Relaxed structures from a DFT study of interstitial F in GeAsSe (Pnna)

They can include metastable forms and reference structures, such as a clean host or a free molecule. Learned potentials proposed many of the starting structures, and made any amorphous part.

A periodic cell (As16FGe16Se16, charge +3), relaxed in r2SCAN+rVV10 with forces of up to 0.17 eV/Å left:
49
Lattice="10.1717 0 0 0 10.1885 0 0 0 11.9088" pbc="T T T"
Se 0.443 8.589 1.147
Se 5.405 8.585 1.24
Se 2.14 1.669 1.301
Se 7.153 1.686 1.272
As 7.969 5.869 1.39
As 2.964 5.99 1.446
As 9.73 4.137 1.455
As 4.668 4.22 1.552
Ge 9.036 7.675 2.593
Ge 1.216 0.035 2.715
Ge 6.257 0.031 2.692
Ge 1.223 5.102 2.921
Ge 4.011 7.65 2.923
Ge 8.617 2.534 2.953
Ge 3.508 2.614 3.009
Ge 6.339 5.114 3.126
F 0.263 6.581 3.698
As 7.971 9.227 4.219
As 9.703 0.826 4.337
As 2.857 9.307 4.307
As 4.611 0.871 4.412
Se 7.314 3.582 4.637
Se 2.068 3.713 4.624
Se 5.431 6.721 4.595
Se 9.881 8.05 6.4
Se 4.691 3.387 7.13
Se 9.956 3.445 7.276
Se 2.875 6.611 7.303
Se 8.136 6.596 7.258
As 7.359 0.808 7.406
As 5.549 9.279 7.376
As 2.162 0.759 7.531
As 0.514 9.252 8.259
Ge 3.853 4.959 8.678
Ge 6.191 2.508 8.764
Ge 9.117 4.983 8.832
Ge 6.565 7.678 8.917
Ge 1.104 2.453 9.001
Ge 3.945 10.124 9.086
Ge 1.787 7.422 9.245
Ge 8.707 0.108 9.331
As 7.289 4.146 10.242
As 5.549 5.888 10.213
As 2.294 4.069 10.407
Se 4.832 1.587 10.499
As 0.531 5.802 10.546
Se 9.781 1.653 10.715
Se 3.229 8.549 10.719
Se 7.909 8.543 10.663

A periodic cell (As16FGe16Se16, charge +2, atomic moments summing to 0.6 μB), relaxed in r2SCAN+rVV10 with forces of up to 0.12 eV/Å left:
49
Lattice="10.1717 0 0 0 10.1885 0 0 0 11.9088" pbc="T T T"
Se 0.457 8.592 1.222
Se 7.105 1.641 1.304
Se 2.164 1.664 1.312
Se 5.336 8.646 1.28
As 9.671 4.136 1.365
As 7.941 5.911 1.376
As 2.966 5.981 1.448
As 4.672 4.214 1.552
Ge 9.029 7.67 2.643
Ge 1.218 0.069 2.758
Ge 6.293 10.186 2.789
Ge 8.601 2.546 2.918
Ge 1.195 5.026 2.852
Ge 3.523 2.63 3.029
Ge 3.987 7.64 2.962
Ge 6.332 5.138 3.12
F 0.232 6.467 3.679
As 9.699 0.873 4.35
As 8.045 9.213 4.338
As 4.638 0.926 4.448
As 2.87 9.354 4.355
Se 7.33 3.623 4.621
Se 2.012 3.684 4.602
Se 5.449 6.745 4.608
Se 0.465 8.32 5.86
Se 8.044 6.565 7.204
Se 4.601 3.336 7.312
Se 9.912 3.421 7.316
Se 2.918 6.531 7.347
As 7.244 0.796 7.401
As 5.492 9.21 7.47
As 2.334 0.951 7.613
As 0.633 9.349 7.911
Ge 8.969 5.035 8.748
Ge 6.174 2.459 8.892
Ge 3.817 4.962 8.856
Ge 6.606 7.515 8.853
Ge 1.078 2.5 9.054
Ge 1.667 7.481 9.122
Ge 8.766 10.178 9.133
Ge 3.954 10.115 9.184
As 7.275 4.14 10.302
As 5.551 5.877 10.343
As 2.144 4.157 10.507
As 0.386 5.885 10.453
Se 7.992 8.489 10.547
Se 4.884 1.505 10.645
Se 9.786 1.473 10.644
Se 3.071 8.539 10.714

A periodic cell (As16FGe16Se16, charge +3), relaxed in r2SCAN+rVV10 with forces of up to 0.19 eV/Å left:
49
Lattice="10.1717 0 0 0 10.1885 0 0 0 11.9088" pbc="T T T"
As 6.758 6.716 0.627
Se 5.236 8.586 1.137
Se 7.302 1.4 1.199
As 4.522 4.013 1.383
Se 0.441 8.558 1.375
Se 1.879 1.716 1.478
As 0.191 3.486 1.541
As 2.835 5.849 1.457
F 8.662 6.244 2.276
Ge 6.172 5.203 2.654
Ge 6.428 10.026 2.718
Ge 8.668 2.335 2.896
Ge 3.846 7.536 2.939
Ge 1.128 10.155 2.997
Ge 3.671 2.521 3.084
Ge 1.403 4.885 3.22
Ge 9.417 7.622 3.165
Se 7.444 3.889 4.189
As 4.766 0.741 4.324
Se 5.456 6.642 4.4
As 7.921 9.087 4.442
As 2.926 9.251 4.432
As 9.575 0.766 4.562
Se 2.473 3.531 4.816
Se 0.499 6.459 4.756
Se 9.874 3.525 7.165
Se 7.925 6.596 7.244
Se 3.054 6.73 7.34
Se 4.936 3.667 7.401
As 0.486 9.342 7.41
As 2.249 0.897 7.458
As 7.213 0.949 7.494
As 5.534 9.304 7.535
Ge 8.967 5.062 8.697
Ge 1.104 2.579 8.844
Ge 3.754 5.088 8.84
Ge 1.507 7.681 8.908
Ge 8.972 0.068 8.968
Ge 6.725 7.702 8.954
Ge 3.843 0.004 9.116
Ge 6.188 2.523 9.072
As 0.383 6.019 10.311
As 2.075 4.239 10.393
As 7.434 4.155 10.43
As 5.707 5.915 10.351
Se 9.814 1.666 10.488
Se 8.216 8.662 10.527
Se 4.667 1.601 10.65
Se 2.863 8.646 10.604

A periodic cell (As16FGe16Se16, atomic moments summing to 0.6 μB), relaxed in r2SCAN+rVV10 with forces of up to 0.29 eV/Å left:
49
Lattice="10.1717 0 0 0 10.1885 0 0 0 11.9088" pbc="T T T"
F 4.948 3.914 0.564
Se 2.176 1.447 1.262
Se 0.353 8.538 1.265
Se 5.424 8.571 1.312
Se 7.158 1.587 1.372
As 8.111 5.909 1.443
As 9.791 4.118 1.518
As 2.809 6.072 1.496
As 4.473 4.41 2.235
Ge 1.23 10.117 2.787
Ge 6.316 10.136 2.85
Ge 9.119 7.593 2.91
Ge 3.544 2.3 2.989
Ge 8.649 2.498 2.98
Ge 4.006 7.636 2.966
Ge 1.223 5.058 3.123
Ge 6.567 5.18 3.202
As 9.742 0.819 4.407
As 2.857 9.202 4.438
As 8.014 9.226 4.385
As 4.633 0.725 4.52
Se 2.124 3.423 4.589
Se 0.277 6.604 4.629
Se 5.472 6.721 4.64
Se 7.353 3.542 4.699
Se 2.869 6.599 7.22
Se 7.989 6.617 7.249
Se 9.799 3.421 7.294
Se 4.719 3.466 7.255
As 2.149 0.858 7.51
As 7.258 0.879 7.514
As 0.4 9.284 7.481
As 5.521 9.299 7.454
Ge 3.804 5.053 8.742
Ge 8.877 5.032 8.754
Ge 6.122 2.529 8.945
Ge 1.495 7.599 8.889
Ge 6.582 7.615 8.899
Ge 1.052 2.506 8.975
Ge 3.843 10.147 9.066
Ge 8.917 10.164 9.111
As 0.382 5.945 10.322
As 5.465 5.96 10.33
As 2.131 4.219 10.373
As 7.198 4.216 10.373
Se 2.945 8.528 10.538
Se 4.693 1.557 10.58
Se 9.793 1.558 10.631
Se 7.979 8.578 10.578

A periodic cell (As16FGe16Se16, charge +3), relaxed in r2SCAN+rVV10 with forces of up to 0.14 eV/Å left:
49
Lattice="10.1717 0 0 0 10.1885 0 0 0 11.9088" pbc="T T T"
Se 0.344 8.598 1.151
Se 2.174 1.678 1.268
As 9.53 4.107 1.371
As 2.928 5.878 1.45
As 7.836 5.916 1.432
Se 5.207 8.632 1.42
Se 6.964 1.558 1.463
As 4.662 4.143 1.645
Ge 0.997 0.166 2.598
Ge 8.983 7.663 2.652
Ge 1.103 4.957 2.825
Ge 8.478 2.554 2.987
Ge 3.909 7.476 3.031
Ge 6.177 10.124 2.98
Ge 3.45 2.585 3.104
Ge 6.276 5.136 3.221
F 0.22 6.471 3.617
As 2.696 9.367 4.123
As 9.651 0.906 4.373
As 8.043 9.191 4.389
As 4.473 0.87 4.634
Se 1.904 3.652 4.618
Se 7.275 3.631 4.723
Se 5.357 6.712 4.731
Se 1.012 8.416 5.631
Se 8.136 6.593 7.149
Se 9.954 3.415 7.315
As 7.267 0.819 7.35
Se 4.619 3.326 7.367
Se 3.001 6.5 7.359
As 5.512 9.228 7.43
As 2.49 1.085 7.619
As 0.818 9.422 7.784
Ge 9.022 5.062 8.712
Ge 6.665 7.528 8.774
Ge 6.249 2.461 8.901
Ge 3.861 4.964 8.916
Ge 8.852 10.17 9.003
Ge 1.133 2.543 9.061
Ge 1.726 7.514 9.065
Ge 4.035 10.139 9.191
As 7.345 4.163 10.277
As 5.635 5.909 10.318
As 0.404 5.96 10.414
Se 8.08 8.498 10.44
As 2.141 4.21 10.539
Se 9.866 1.401 10.583
Se 5 1.484 10.668
Se 3.069 8.586 10.688

A periodic cell (As32FGe32Se32, charge +3), relaxed in r2SCAN+rVV10:
97
Lattice="10.1717 10.1885 0 10.1717 -10.1885 0 10.1717 0 -11.9088" pbc="T T T"
Se 20.801 -1.608 -10.69
Se 15.649 -1.615 -10.606
Se 17.458 1.649 -10.648
Se 22.572 1.583 -10.606
Se 20.737 8.616 -10.58
As 19.906 -6.035 -10.452
As 18.132 -4.299 -10.457
Se 25.802 -1.601 -10.538
Se 27.563 1.594 -10.53
Se 12.354 1.669 -10.523
As 23.348 -4.152 -10.418
As 14.881 -6.002 -10.316
As 13.148 -4.241 -10.308
As 19.975 4.221 -10.31
As 14.886 4.253 -10.319
As 18.23 5.969 -10.314
Ge 19.211 -2.503 -9.245
Ge 16.514 0.057 -9.191
Ge 11.463 0.018 -9.083
Ge 21.629 0.01 -9.141
Ge 21.596 -5.093 -8.977
Ge 26.709 -0.022 -9.035
Ge 18.858 -7.653 -8.911
Ge 14.238 -2.533 -8.913
Ge 24.398 -2.548 -8.876
Ge 18.846 2.548 -8.928
Ge 23.939 2.524 -8.893
Ge 19.335 7.654 -8.903
Ge 13.729 2.658 -8.849
Ge 16.53 -5.1 -8.725
Ge 16.555 5.122 -8.703
Ge 21.638 5.094 -8.707
F 20.641 -3.633 -8.162
As 18.2 -0.91 -7.626
As 8.069 -0.872 -7.454
As 23.241 -0.889 -7.498
As 13.154 -0.842 -7.492
As 19.946 0.836 -7.544
As 9.799 0.888 -7.479
As 14.883 0.926 -7.498
As 25.004 0.84 -7.449
Se 17.532 -6.618 -7.229
Se 10.584 -3.474 -7.238
Se 15.668 -3.48 -7.25
Se 17.451 3.491 -7.248
Se 22.516 3.468 -7.239
Se 12.274 3.748 -7.24
Se 15.62 6.692 -7.199
Se 20.075 -2.241 -5.439
Se 14.879 -6.799 -4.663
Se 13.1 -3.57 -4.692
Se 8.042 -3.55 -4.663
Se 14.927 3.491 -4.702
Se 19.994 3.405 -4.628
Se 9.948 3.517 -4.606
Se 18.286 -3.578 -4.543
As 15.712 -0.9 -4.459
Se 13.122 6.686 -4.473
As 5.517 -0.923 -4.395
As 10.599 -0.922 -4.406
As 7.275 0.814 -4.423
As 12.345 0.819 -4.443
As 17.485 0.83 -4.43
As 22.506 0.766 -4.33
As 20.85 -0.921 -3.606
Ge 13.994 -5.158 -3.21
Ge 8.954 -5.127 -3.174
Ge 14.085 5.013 -3.105
Ge 6.644 -2.6 -2.987
Ge 11.726 -2.59 -3.01
Ge 6.184 2.494 -3.01
Ge 16.346 2.541 -3.045
Ge 9.114 4.984 -2.985
Ge 11.243 -7.666 -2.944
Ge 16.721 -2.462 -2.885
Ge 14.026 -0.028 -2.85
Ge 11.317 2.462 -2.945
Ge 8.941 -0.036 -2.802
Ge 3.929 -0.043 -2.725
Ge 11.938 7.447 -2.571
Ge 18.875 0.134 -2.528
As 15.687 -4.268 -1.623
As 10.615 -4.24 -1.573
As 7.284 4.164 -1.562
As 17.466 4.167 -1.577
As 12.364 -5.986 -1.541
As 5.572 -4.267 -1.532
As 12.488 4.043 -1.465
Se 13.181 -1.647 -1.364
Se 14.97 1.552 -1.37
Se 8.026 -1.618 -1.317
Se 4.777 1.618 -1.29
Se 9.836 1.571 -1.313
As 10.728 5.781 -1.281
Se 9.857 -8.548 -1.173
Se 18.08 -1.59 -1.157
Se 3.149 -1.577 -1.082

A periodic cell (As16FGe16Se16, charge +3), relaxed in HSE06 with forces of up to 0.12 eV/Å left:
49
Lattice="10.1717 0 0 0 10.1885 0 0 0 11.9088" pbc="T T T"
Se 0.463 8.57 1.171
Se 5.426 8.578 1.246
Se 2.126 1.684 1.311
Se 7.137 1.687 1.278
As 7.965 5.853 1.409
As 9.72 4.127 1.456
As 2.97 5.981 1.475
As 4.661 4.21 1.561
Ge 9.043 7.661 2.602
Ge 1.238 0.026 2.709
Ge 6.278 0.021 2.692
Ge 8.604 2.526 2.942
Ge 1.219 5.074 2.925
Ge 4.032 7.652 2.921
Ge 3.497 2.615 3.011
Ge 6.331 5.098 3.128
F 0.257 6.553 3.693
As 7.99 9.226 4.22
As 9.706 0.813 4.301
As 2.871 9.301 4.304
As 4.606 0.854 4.37
Se 7.299 3.559 4.623
Se 2.048 3.678 4.62
Se 5.451 6.724 4.58
Se 9.886 8.028 6.43
Se 4.674 3.384 7.143
Se 9.933 3.445 7.274
Se 2.893 6.636 7.317
Se 8.149 6.622 7.277
As 7.347 0.831 7.425
As 5.556 9.308 7.392
As 2.155 0.76 7.531
As 0.518 9.262 8.283
Ge 3.854 4.97 8.677
Ge 6.169 2.524 8.777
Ge 9.117 4.991 8.825
Ge 6.571 7.701 8.92
Ge 1.09 2.462 8.983
Ge 3.935 10.135 9.084
Ge 1.798 7.429 9.249
Ge 8.697 0.121 9.332
As 7.284 4.164 10.229
As 5.552 5.899 10.201
As 2.293 4.07 10.386
Se 4.802 1.608 10.489
As 0.54 5.793 10.526
Se 9.782 1.668 10.695
Se 3.253 8.55 10.712
Se 7.913 8.558 10.656

A periodic cell (As16FGe16Se16, charge +2, net moment 1 μB), relaxed in HSE06 with forces of up to 0.13 eV/Å left:
49
Lattice="10.1717 0 0 0 10.1885 0 0 0 11.9088" pbc="T T T"
Se 0.469 8.583 1.24
Se 7.093 1.641 1.325
Se 2.146 1.674 1.331
Se 5.368 8.63 1.301
As 9.666 4.135 1.39
As 7.941 5.897 1.398
As 2.972 5.973 1.478
As 4.665 4.208 1.579
Ge 9.038 7.661 2.648
Ge 1.208 0.07 2.756
Ge 6.291 10.185 2.8
Ge 8.592 2.54 2.921
Ge 1.194 5.018 2.87
Ge 3.507 2.62 3.038
Ge 4.015 7.63 2.967
Ge 6.332 5.128 3.132
F 0.233 6.468 3.678
As 9.691 0.868 4.337
As 8.048 9.217 4.317
As 2.872 9.352 4.322
As 4.627 0.912 4.441
Se 7.306 3.591 4.61
Se 2 3.659 4.601
Se 5.458 6.735 4.613
Se 0.51 8.343 5.854
Se 8.059 6.591 7.221
Se 4.599 3.335 7.329
Se 9.885 3.418 7.316
As 7.234 0.807 7.421
Se 2.925 6.555 7.35
As 5.496 9.23 7.485
As 2.318 0.951 7.617
As 0.652 9.347 7.916
Ge 8.966 5.042 8.74
Ge 3.815 4.972 8.841
Ge 6.609 7.525 8.847
Ge 6.159 2.466 8.899
Ge 1.063 2.513 9.037
Ge 1.683 7.486 9.12
Ge 8.771 10.18 9.12
Ge 3.944 10.122 9.179
As 7.268 4.154 10.285
As 5.548 5.881 10.32
As 0.392 5.891 10.425
As 2.139 4.168 10.48
Se 8.016 8.481 10.514
Se 4.863 1.51 10.636
Se 9.791 1.471 10.619
Se 3.091 8.532 10.696

A periodic cell (As16FGe16Se16, charge +3), relaxed in DD-RSH-CAM with forces of up to 0.21 eV/Å left:
49
Lattice="10.1717 0 0 0 10.1885 0 0 0 11.9088" pbc="T T T"
Se 0.465 8.567 1.173
Se 5.428 8.578 1.245
Se 2.12 1.684 1.312
Se 7.133 1.688 1.28
As 7.966 5.851 1.404
As 9.722 4.122 1.451
As 2.965 5.983 1.47
As 4.657 4.209 1.559
Ge 9.049 7.654 2.609
Ge 1.237 0.024 2.711
Ge 6.279 0.02 2.695
Ge 8.602 2.525 2.944
Ge 1.214 5.08 2.927
Ge 4.035 7.652 2.921
Ge 3.491 2.617 3.014
Ge 6.332 5.096 3.129
F 0.252 6.542 3.667
As 7.992 9.222 4.228
As 9.707 0.813 4.31
As 2.874 9.303 4.311
As 4.608 0.859 4.381
Se 7.298 3.558 4.627
Se 2.043 3.686 4.623
Se 5.454 6.723 4.581
Se 9.893 8.014 6.429
Se 4.671 3.383 7.14
Se 9.931 3.447 7.271
Se 2.896 6.637 7.318
Se 8.152 6.625 7.275
As 7.347 0.834 7.418
As 5.556 9.309 7.384
As 2.156 0.761 7.52
As 0.52 9.26 8.273
Ge 3.855 4.969 8.677
Ge 6.167 2.526 8.778
Ge 9.118 4.993 8.824
Ge 6.572 7.705 8.919
Ge 1.088 2.462 8.98
Ge 3.935 10.136 9.082
Ge 8.698 0.119 9.329
Ge 1.801 7.431 9.251
As 7.285 4.165 10.236
As 5.553 5.902 10.205
As 2.293 4.068 10.391
Se 4.798 1.611 10.49
As 0.54 5.795 10.531
Se 9.783 1.665 10.694
Se 3.255 8.554 10.714
Se 7.914 8.561 10.658

A periodic cell (As16FGe16Se16, charge +2, net moment 1 μB), relaxed in DD-RSH-CAM with forces of up to 0.30 eV/Å left:
49
Lattice="10.1717 0 0 0 10.1885 0 0 0 11.9088" pbc="T T T"
Se 0.473 8.581 1.243
Se 7.091 1.643 1.327
Se 2.142 1.677 1.333
Se 5.374 8.628 1.301
As 9.67 4.133 1.389
As 7.942 5.897 1.396
As 2.969 5.976 1.476
As 4.665 4.207 1.576
Ge 9.043 7.657 2.654
Ge 1.206 0.071 2.758
Ge 6.291 10.187 2.802
Ge 8.591 2.54 2.925
Ge 1.191 5.027 2.876
Ge 3.502 2.623 3.041
Ge 4.019 7.63 2.969
Ge 6.331 5.128 3.135
F 0.232 6.467 3.656
As 9.69 0.868 4.346
As 8.048 9.215 4.323
As 2.873 9.353 4.326
As 4.628 0.916 4.449
Se 7.302 3.589 4.614
Se 1.996 3.665 4.606
Se 5.457 6.733 4.619
Se 0.512 8.331 5.848
Se 8.056 6.59 7.219
Se 4.601 3.336 7.327
Se 9.881 3.418 7.313
Se 2.925 6.556 7.349
As 7.234 0.809 7.414
As 5.495 9.229 7.477
As 2.316 0.952 7.608
As 0.657 9.342 7.901
Ge 8.964 5.043 8.74
Ge 3.816 4.973 8.841
Ge 6.608 7.525 8.847
Ge 6.159 2.466 8.902
Ge 1.061 2.514 9.035
Ge 1.686 7.486 9.121
Ge 8.775 10.177 9.112
Ge 3.943 10.123 9.176
As 7.269 4.154 10.293
As 5.547 5.882 10.327
As 0.391 5.894 10.429
As 2.139 4.167 10.485
Se 8.021 8.48 10.509
Se 4.859 1.51 10.637
Se 9.793 1.466 10.617
Se 3.094 8.531 10.696
